Calculated properties

## lanthanum pentaphosphide (LaP<sub>5</sub>) (space group P2<sub>1</sub>/m, no. 11), (001) biaxial strain, ε = -0.75%
MACE-MPA-0+D3(BJ) (machine-learned potential) results
remark: doubtful: it relaxed to a cell whose proportions differ from the given one's by over 8%
V/N: 18.9 Å³/atom

## BaPb<sub>2</sub>Sn<sub>3</sub>O<sub>9</sub> (space group P4/mmm, no. 123), +4.5% [110] uniaxial strain
PBEsol results
remark: doubtful
harmonic average of the effective mass of holes over crystal directions: 1.387 m₀

## ScGa2AlO6 (space group R3)
SevenNet-l3i5 (machine-learned potential) results
B<sub>0</sub>: 191 GPa

## ZrTi3O8 (space group Pm), -1% uniaxial strain along [100]
rigid-ion Morse (force field) results
elastic strain energy: -0.076 meV per atom
uniaxial stress (+ tensile, − compressive): 0.023 GPa

## ordered Ga<sub>0.5</sub>Al<sub>0.5</sub>N (space group P3m1, no. 156)
LDA results
V/N: 10.7 Å³/atom

## PbSnBi<sub>2</sub> (space group P3m1, no. 156)
PBE results
V/N: 38.6 Å³/atom

## Mn3Ni20As6 (space group Fm-3m)
PBE results
unit-cell edge length a: 11.37 Å

## InGaBN<sub>3</sub> (space group Cm, no. 8)
MACE-MPA-0 (machine-learned potential) results
heat of formation: -0.28 eV/atom

## L10 NiFe, biaxially strained by +3% in the (100) plane, cell otherwise fixed
WC results
near-Fermi-level density of states (DOS, window half-width ≈ 0.2 eV): 0.664 states/eV per atom
Fermi-surface average of v<sub>F</sub>: 4.510 10⁵ m/s
spin polarization around the Fermi energy: -39.12 %
max. atomic spin moment m<sub>s</sub>: 2.631 μ_B
experiment: unstrained NiFe (alloy, Fm-3m): ordered moment 2.6 μB (for Fe, neutron diffuse scattering)

## ordered MoS<sub>1.5</sub>Se<sub>0.5</sub> (space group P2<sub>1</sub>/m, no. 11), (001) biaxial strain, ε = -2.4%
GFN1-xTB (tight binding) results
remark: doubtful: it relaxed to a cell whose proportions differ from the given one's by over 8%
V/N: 17.8 Å³/atom

## SbGaPAs (space group R3m, no. 160)
r2SCAN+D3(BJ) results
remark: doubtful: it includes the strain energy of another functional's geometry
heat of formation: 0.04 eV/atom

## ordered In<sub>0.5</sub>Al<sub>0.5</sub>As<sub>0.5</sub>Sb<sub>0.5</sub> (space group Pmm2, no. 25), (001) biaxial strain, ε = +1%
PET-MAD-S 1.6 (machine-learned potential) results
V/N: 29.0 Å³/atom

## HgMg2SeTe2 (space group I-4m2)
PET-OMat-S (machine-learned potential) results
C<sub>44</sub>: 20.10 GPa
polycrystalline Poisson's ratio ν (Hill average): 0.331
longitudinal wave velocity of the polycrystalline aggregate: 3.350 km/s
transverse elastic wave velocity in the polycrystal: 1.683 km/s
elastic-constant Debye temperature T<sub>D</sub>: 176.1 K

## MoWNi (space group P3m1)
PBEsol results
near-Fermi-level density of states (DOS, window half-width ≈ 0.2 eV): 1.069 states/eV per atom
Fermi-surface average of v<sub>F</sub>: 3.471 10⁵ m/s
orientationally averaged unscreened plasma frequency: 5.912 eV
intraband plasma energy for polarisation parallel to the basal plane: 6.859 eV
free-carrier plasma energy in the c direction: 3.280 eV
direction-averaged resistivity scaling figure of merit (ρ<sub>0λ</sub>): 7.652 10⁻¹⁶ Ω m²

## Hf6CoNi3Si6 (space group Cm), +1.5% biaxial strain in the (001) plane
SCAN results
near-Fermi-level density of states (DOS, window half-width ≈ 0.4 eV): 0.489 states/eV per atom

## t-zirconium(IV) oxide, at 5 GPa
PET-OMat-S+D3(BJ) (machine-learned potential) results
V/N: 11.0 Å³/atom
experiment: ZrO2 (P42/nmc) at ambient pressure: volume 11.13 Å³/atom (diffraction)